Calculated properties

Calculations on F substituting for S (site 2 of 3) in Mo2S3Se [P3m1] (1 in 12) with PBE+D3(BJ) yield a calculated widest gap near the Fermi level of 0.270 eV and a calculated gap between filled and empty levels of 0.000 eV. In experiments on Mo2S3Se (alloy, P63/mmc), the optical gap is 1.79 eV (1 layer, photoluminescence).
With PBE0, we obtain for neutral interstitial C in TiSiC₂ [P3m1, #156] ((0001) biaxial strain ε = +2% (indexed on the ordered crystal's axes), 32 atoms per cell) a calculated widest gap near the Fermi level of 1.960 eV and a calculated gap between filled and empty levels of 1.960 eV.
With HSE06, we obtain for PbSe (lead(II) selenide) [I4/mmm, #139] ((001) biaxial strain, ε_∥ = +1%) a calculated widest gap near the Fermi level of 0.829 eV and a calculated gap between filled and empty levels of 0.829 eV. In the lab, unstrained PbSe (halite, Fm-3m) shows a band gap of 0.27 eV.
With LDA, we obtain for a substitutional N impurity at the O site (next to 1 Nb) in B-niobia (site fraction 1/20) a calculated widest gap near the Fermi level of 1.504 eV and a calculated gap between filled and empty levels of 0.233 eV. Experimentally, undoped Nb2O5 (orthorhombic T-phase, Pbam) has a band gap of 3.42 eV (powder, UV-vis spectroscopy).